First-principles data

formula  space group  case  theory  remark  highest Γ-point phonon frequency [cm⁻¹]  expt.
MgZrN2  I41/amd  -  SG4  without LO-TO splitting  542  -
trigonal ScGaAl$_2$N$_4$  P3m1, #156  at 3 GPa  r²SCAN  without LO-TO splitting  800  -
tetragonal BaO2  I4/mmm  +0.75% uniaxial strain along [001]  PBEsol  without LO-TO splitting  913  unstrained BaO2 (I4/mmm): highest zone-centre phonon 843 cm⁻¹ (powder, Raman)
hexagonal GeSb4Te7  P-3m1  +2.4% uniaxial strain along [1-100], other dimensions held  rVV10  without LO-TO splitting  154  -
monoclinic RbKCaSnO$_4$  P2/m, #10  -1.5% biaxial strain in the (001) plane  r²SCAN  without LO-TO splitting  543  -
MgScSi2  P4/mmm  -  AM05  without LO-TO splitting  336  -
Hg3S2Se  Cmc21  -  r²SCAN  without LO-TO splitting  271  -
orthorhombic ScInSnAl  Pmmm, #47  -  PET-MAD-S 1.6 (machine-learned potential)  without LO-TO splitting  234  -